With r2SCAN, we obtain for LiCo2IO6 (R3) ((10-10) biaxial strain, ε_∥ = +1.5%, ε_⊥ = 0) a mean in-plane stress, positive in tension of 4.630 GPa.

With BEEF-vdW, we obtain for CsNaInBi (R3m) a computed band gap of 0.42 eV.

With HSE12s, we obtain for VMoB3 (C2/m) a density of states within about 0.4 eV of the Fermi level of 0.291 states/eV per atom.

Calculations on IrAg2Ni (I4/mmm) with PET-OMat-S (machine-learned potential) yield a shear modulus (Hill average) of 25.37 GPa, a Young's modulus (Hill average) of 72.14 GPa, an elastic constant C11 of 176.2 GPa, an elastic constant C12 of 173.9 GPa, an elastic constant C13 of 124.4 GPa and an elastic constant C33 of 187.6 GPa.

Calculations on Hf2TiW3C2 (P3m1) ((0001) plane strained biaxially by +2.25%) with r2SCAN yield a volume of 15.3 Å³/atom.

Calculations on Mn2SSe (I4_1/amd) with PBEsol (remark: not the ground state) yield a volume of 16.6 Å³/atom.

Calculations on YSc2InN4 (P2/m) with PBEsol (remark: doubtful) yield a mean electronic relative permittivity of 10.44 and a long-wavelength refractive index (mean over directions) of 3.231.

Calculations on Ag2CoSnS4 (I-4) ((001) plane strained biaxially by +0.5%) with HSE06 yield a magnetic moment of 0.00 μB/atom.

Calculations on FeSbSe (P2_1/c) ((001) plane strained biaxially by +1.2%) with r2SCAN yield a lattice constant a of 6.276 Å, a lattice constant b of 6.169 Å, a lattice constant c of 6.198 Å, a density of 7.758 g/cm³, a mean distance to the nearest neighbour of 2.415 Å and a shortest distance from Fe to its first shell of neighbours of 2.335 Å. Measurements on unstrained FeSbSe (arsenopyrite type, P21/c) find a density of 7.65 g/cm³ (298 K, X-ray density).

Calculations on Mg5TeSe4 (Immm) with r2SCAN (remark: doubtful) yield an electron effective mass of 0.30 m_e.

With r2SCAN, we obtain for hexagonal GaP a computed band gap of 1.74 eV. In experiments on GaP (wurtzite, P63mc), the band gap is 2.13 eV (nanostructure, 4 K).

Calculations on Ga2SiSe (Cm) with PBEsol yield an energy relative to the I-42d order of 53.80 meV/atom.